Task: estimate the r2SCAN meta-GGA result for AlFe₂Pd₂ (R-3m, No. 166).
Answer: net spin moment 1.24 μB/atom

Q: What does mBEEF give for O₆RuScSr₂ (Fm-3m, No. 225) (in the unit cell of Ba₂ScRuO₆)?
A: The net spin moment is 0.30 μB/atom.

Task: estimate the HSE06 hybrid DFT result for MnS₂Sc₂Se₂ (P1, No. 1).
Answer: net spin moment 0.71 μB/atom

Task: estimate the PBEsol+SOC result for fluorite-type ErH₂.
Answer: net spin moment 0.79 μB/atom

Task: estimate the MS1 result for ErPdSn (P-62m, No. 189).
Answer: net spin moment 0.99 μB/atom

In the lab, unstrained Fe3Sn (P63/mmc) shows a saturation moment per atom of 1.7 μB (single crystal, 2 K, SQUID magnetometry).
Q: What does BLYP give for D019 Fe3Sn (P63/mmc) (+0.5% uniaxial strain along [1-100])?
A: The net spin moment is 1.78 μB/atom.

Task: estimate the r2SCAN meta-GGA result for F₆MnPt (R-3, No. 148) (uniaxial strain ∥ [11-20]: +1%).
Answer: net spin moment 0.00 μB/atom

Task: estimate the PBEsol+SOC result for CoInMoRh₅ (Pmmm, No. 47).
Answer: net spin moment 0.10 μB/atom